LDA gives Cu2ZnGeSe4 in I-4, #82 a lattice parameter along the a axis of 5.499 Å and a lattice parameter c of 10.947 Å. In experiments on it, a = 5.61 Å (X-ray diffraction).

HSE06 with spin-orbit coupling predicts that Cs2AgVS4 in Fddd, #70 (at the r2SCAN+rVV10 geometry) has a calculated electronic band gap of 2.41 eV.

MS2 predicts that TlHgCl3 in Pnma, #62 has a V/N of 28.8 A^3/atom.

optB88-vdW predicts that rock-salt AgBr in Fm-3m has a V/N of 24.4 A^3/atom. As measured, it has a volume of 24.04 Å³/atom (diffraction).

r2SCAN+rVV10 predicts that zinc-blende CuBr has a lattice parameter along the a axis of 5.617 Å. As measured, it has a = 5.68 Å (cubic).

LAK gives CsHoZnTe3 in Cmcm, #63 a lattice parameter along the a axis of 4.477 Å, a unit-cell edge length b of 17.172 Å and a lattice parameter c of 11.830 Å. As measured, it has a = 4.376, b = 16.721, c = 11.582 Å (153 K, X-ray diffraction, on the paper's own axes).

HSE06+D3 predicts that chalcopyrite TlCuSe2 has an E_form of -0.27 eV per atom. Measurements on TlCuSe2 (I-42d) find a formation enthalpy of -98 kJ/mol (at 298 K, by electromotive force measurements).

r2SCAN+D4 gives C15 HfZn2 a V/N of 16.0 A^3/atom. Experimentally, it has a volume of 16.34 Å³/atom (diffraction).

vdW-DF2 gives Ir a V/N of 15.8 A^3/atom. As measured, it has a volume of 14.15 Å³/atom (diffraction).

PBE+U gives 2H-WSe2 in P63/mmc a V/N of 24.3 A^3/atom. Experimentally, it has a volume of 20.26 Å³/atom (diffraction).

PBE+U gives trirutile-type NiTa2O6 a V/N of 11.7 A^3/atom. Experiment gives it a volume of 11.33 Å³/atom (diffraction).

r2SCAN+rVV10 gives geikielite (MgTiO3) in R-3, #148 an elastic stiffness coefficient c33 of 286 GPa, an elastic stiffness coefficient c44 of 88.4 GPa and an elastic stiffness coefficient c66 of 100 GPa.